Q: What does hybrid DFT (HSE06) give for chromium diantimonide in #15?
A: The calculated band gap is 0.00 eV.
In the lab, CrSb2 (Pnnm) shows a band gap of 0.1 eV (single crystal, activated resistivity).